Computed values

With r2SCANh, we obtain for TlBO3 (C2/c, No. 15) a calculated band gap of 2.41 eV.
Calculations on Hf5Rb4O12 (P-3m1, No. 164) with HSEsol yield a calculated band gap of 5.19 eV.
Calculations on CaSrLi2H6 (Fm-3m, No. 225) with r2SCAN+rVV10 yield a calculated band gap of 2.09 eV.
With DFT-HSE06, we obtain for SnAu2F8 (P-1, No. 2) a calculated band gap of 3.11 eV.
With r2SCAN+rVV10, we obtain for MgPb6Ge7O21 (R-3, No. 148) a calculated band gap of 3.26 eV.
With DFT-HSE06, we obtain for AgYO2 (P6_3/mmc, No. 194) a calculated band gap of 3.85 eV.
Calculations on Bi3Cd4Na (R-3m, No. 166) with DFT-PBE yield a calculated band gap of 0.00 eV.
With DFT-HSE06, we obtain for BiCuS2 (P-3m1) a calculated band gap of 0.42 eV. As measured, BiCuS2 (Pnma) has a band gap of 1.65 eV (approximate value).
Calculations on LiPO3 (P4122) with DFT-r2SCAN yield a calculated band gap of 6.11 eV.
Calculations on In2Ba3O6 (I4/mmm, No. 139) with DFT-r2SCAN yield a calculated band gap of 1.36 eV. When it is measured, the band gap is 2.8 eV (tetragonal, powder).
Calculations on HgGeB2O6 (I212121) with DFT-PBE yield a calculated band gap of 3.54 eV.
Calculations on Lu2Li2Rb2O5 (P3m1, No. 156) with r2SCANh yield a calculated band gap of 3.38 eV.
Calculations on SrSnN2 (I-42d) with DFT-HSE06 yield a calculated band gap of 2.26 eV.
With DFT-HSE06, we obtain for YAlO3 (yttrium orthoaluminate) (I4/mcm, No. 140) a calculated band gap of 5.25 eV.
Calculations on BaRbSb (F-43m, No. 216) with DFT-HSE06 yield a calculated band gap of 1.64 eV.
With DFT-HSE06, we obtain for Ga3VO12H12 (P1, No. 1) a calculated band gap of 3.39 eV.